We ran r2SCAN+rVV10 on ordered GaSb0.25As0.75 in P3m1, #156 and found that its average volume per atom is 23.9 Å3/atom.
We ran r2SCAN+rVV10 on Ra3Ge2Si2Se in Pnma, #62 and found that its average volume per atom is 33.7 Å3/atom.
We ran r2SCAN+rVV10 on Cs2Ba4Ag20Au3 in R3m and found that its modulus of rigidity is 11 GPa and its Young's modulus is 30 GPa.
We ran DFT (r2SCAN) on ZnCr2O4 in Fd-3m and found that its average volume per atom is 10.3 Å3/atom. Experiment gives it a volume of 10.32 Å³/atom (298 K, diffraction).
We ran DFT (r2SCAN) on a (0 0 1) slab of Ca-Pt-Al compound CaPt2Al2 in I4/mmm, #139 and found that its surface energy γ is 1.28 J m⁻².
When Sb3AsTe2 in P3m1, #156 is calculated with r2SCAN+D4, the bulk modulus B is 33 GPa.
We ran r2SCAN+rVV10 on the mercury cadmium indium selenide HgCdIn4Se8 in F-43m, #216 and found that its E_form is -0.64 eV per atom.
We ran the study of adsorption in HSE06 (starting from r2SCAN's structures) on the TiTa6V12WS38(0001) surface in P3, #143 and found that its C adsorption energy (HSE06) is 3.72 eV, its energy of adsorption of CH3 from the Heyd–Scuseria–Ernzerhof (HSE06) functional is -0.38 eV and its atomic carbon adsorption energy minus CH3 adsorption energy with the HSE06 hybrid functional is 4.10 eV.
When the cesium titanium fluoride Cs3TiF7 in P4/mbm, #127 (face: (0 0 1)) is calculated with r2SCAN+rVV10, the Wulff-averaged surface energy is 0.31 J m⁻², the percentage area of the main crystallographic form in the equilibrium habit is 40 %, the Wulff shape flatness is 1, the crystal elongation from the Wulff construction is 1.4, the Wulff shape sphericity Ψ is 0.93 and the energy of formation for a particle 5 nanometres in size is -3.428 eV per atom.
We ran DFT (r2SCAN) on the Hf3TaWSi3N(21-31) surface in P-6c2, #188 and found that its surface energy γ is 2.46 J m⁻².
When Sr7Sc16TeSe32 in P-1 is calculated with HSEsol, the calculated density is 4.47 g/cm3 and the decomposition energy (negative if stable) is 55 meV/atom.
When the (20-21) surface of Os3Ir in P63/mmc is calculated with DFT (r2SCAN), the work function Φ is 5.33 eV.
We ran r2SCAN+rVV10 on LiAs3O8 in P2/c and found that its E_form is -1.38 eV per atom.
When the Cs8As2Se9(0 1 -1) surface in P-1, #2 is calculated with HSE06, as a correction to r2SCAN+rVV10, the HSE06 depth of the valence band maximum below the vacuum level is 4.00 eV and the EA (HSE06, most stable surface) is 1.78 eV.
We ran DD-RSH-CAM with spin-orbit coupling on stillwellite-type LaSiBO5 in P3_1, #144 and found that its theoretical VBM–CBM gap is 9.17 eV.
When HfGe7Si4Se24 in P1, #1 is calculated with r2SCAN+rVV10, the bulk modulus B is 24 GPa.
We ran hybrid DFT (HSE06) on the mercury tungsten sulfide HgW4S8 in Amm2, #38 and found that its theoretical E_g^dir is 1.63 eV and its theoretical band-gap energy (incl. SOC) is 0.99 eV.
We ran DFT (r2SCAN) on a (0 0 1) slab of lithium sulfide Li2S in P4_2/mnm, #136 and found that its surface energy γ is 0.46 J m⁻².
When a (1 0 0) slab of hafnium germanide Hf3Ge in P4_2/n, #86 is calculated with DFT (r2SCAN), the work function Φ is 3.62 eV.
We ran r2SCAN+rVV10 on the vanadium manganese tin antimonide VMnSn2Sb2 in F222, #22 and found that its E_form is -0.07 eV per atom.
We ran DFT (r2SCAN) on RaRh2P4 in I4/mmm and found that its net magnetic moment μ is 0.00 μB per atom.
When CuTiTeO6 in C2, #5 is calculated with DFT (r2SCAN), the modulus of rigidity is 49 GPa and the Young's modulus is 128 GPa.
We ran r2SCAN+rVV10 on the tantalum molybdenum sulfide Ta2Mo7S2 in I4/mmm, #139 and found that its E_form is -0.30 eV per atom.
We ran HSEsol on ordered MgTe0.5Se0.5 in R3m, #160 and found that its average volume per atom is 29.3 Å3/atom.